Simulation summary

r2SCAN+rVV10 predicts that EuY2Se4 [Pnma] has an atomic volume of 27 Å³ per atom. DFT (r2SCAN) gives ScHfSe3 [C2/m] an atomic volume of 23 Å³ per atom. DFT (r2SCAN) gives orthorhombic AuAgZr4C2 [Amm2] an atomic volume of 17 Å³ per atom. Experimentally, PdLi2P2O7 (Imma) has a volume of 11.42 Å³/atom (diffraction). DFT (r2SCAN) predicts that orthorhombic PdLi2P2O7 [Imma] has an atomic volume of 12 Å³ per atom. r2SCAN+rVV10 gives orthorhombic CrAsSe3 [Pnma] an atomic volume of 23 Å³ per atom. r2SCAN+rVV10 predicts that monoclinic Cu2CaCs2Cl6 [C2/m] has an atomic volume of 28 Å³ per atom. r2SCAN+rVV10 predicts that C24H26Cr [P-1] has an atomic volume of 9 Å³ per atom. DFT (r2SCAN) predicts that hexagonal AuNb4B2S [P-6m2] has an atomic volume of 15 Å³ per atom.